When CuAu-ordered Ga2PAs (+2% (100) biaxial strain) is calculated with DFT-LDA, the energy relative to the unstrained structure is 9.047 meV per atom and the mean in-plane stress (negative in compression) is 3.382 GPa.
When HfSSe [C2/m, no. 12] (shear strain of +0.75% between the [010] and [001] directions) is calculated with PBE+D3(BJ), the wavenumber of the lowest-lying optical phonon at the Brillouin zone centre (negative if imaginary) is 55.03 cm⁻¹.
We ran GGA-PBE on PbCdSeTe [Pmm2, no. 25] and found that its wavenumber of the lowest-lying optical phonon at the Brillouin zone centre (negative if imaginary) is 30.26 cm⁻¹, its direction-averaged optical dielectric constant is 8.334 and its direction-averaged n(0) is 2.887.
When Cd3B2Pb3C2 [P-6m2] (at 16 GPa) is calculated with GGA-PBE, the volumetric strain is -15.23 %.
When W2S3Se [P3m1, no. 156] is calculated with rev-vdW-DF2, the a is 3.202 angstrom, the unit cell dimension c is 12.57 angstrom, the crystallographic density D_x is 8.078 g/cm^3 and the avg. NN distance r_NN is 2.439 angstrom.
We ran r²SCAN on TlInClBr [P4mm, no. 99] and found that its calculated E_g is 1.7 eV.
We ran r²SCAN on Sr2MgWO6 [I4/m, no. 87] and found that its calculated lowest direct band-gap energy E_dir is 3.471 eV. In the lab, it shows an optical gap of 3.6 eV (at room temperature, from the onset of optical absorption).
We ran r²SCAN on Al2AsP [R3m] (remark: doubtful: it includes the strain energy of another functional's geometry) and found that its relative energy taking the P3m1 atomic ordering with 17% unlike-species pairs as zero is 0.052 meV per atom.
When rock-salt CsBr [Fm-3m, no. 225] (-4.5% (001) biaxial strain) is calculated with PBE+D4, the cell volume per atom is 45 Å^3/atom.
We ran GW (G₀W₀@PBEsol) on Na4Br3Cl [Pm-3m] (at 2 GPa) and found that its calculated lowest direct band-gap energy E_dir is 7.172 eV.
We ran WC on Pb3SeTe2 [P-3m1, no. 164] and found that its calculated E_g is 0.6 eV.
We ran PW91 on isoferroplatinum (Pt3Fe) (remark: not the ground state) and found that its cell volume per atom is 15 Å^3/atom. In the lab, Pt3Fe (Pm-3m) shows a volume of 14.42 Å³/atom (diffraction).